| compound | symmetry | system | theory | volume [Å³/atom] | experiment |
|---|---|---|---|---|---|
| CuMo2Ti3 | P4/mmm | - | EAM (force field) | 16 | - |
| AlRu12Si3 | P4/mmm | - | HSE06 hybrid DFT | 13 | - |
| GaAl4As5 | I-4m2 | +1% uniaxial strain along [110] | r2SCAN meta-GGA | 23 | - |
| Co3CrLa2P4 | P-4m2 | - | MACE-MPA-0 (machine-learned potential) | 16 | - |
| Ta2Ge | I4/mmm | - | r2SCAN meta-GGA | 17 | - |
| Fe7Pb | I4/mmm | - | DFT (PBEsol) | 12 | - |
| GaAl5As6 | Pmm2 | - | DFT-LDA | 22 | - |
| skippenite (Bi2Se2Te) | R-3m | - | r2SCAN+D3(BJ) | 31 | volume 29.43 Å³/atom (diffraction) |
| F3Sb | P63 | under 4 GPa | rev-vdW-DF2 | 14 | F3Sb (Ama2) at ambient pressure: volume 16.76 Å³/atom (diffraction) |
| C4H12Br4FeP | F-43m | (001) biaxial strain, ε = -1% | SevenNet-l3i5+D3(BJ) (machine-learned potential) | 14 | - |
| Mo2V7 | C2/m | under 4 GPa | DFT (PBEsol) | 13 | - |
| Au5HfZn4 | P4/mmm | (001) biaxial strain, ε = -2% | r2SCAN meta-GGA | 16 | - |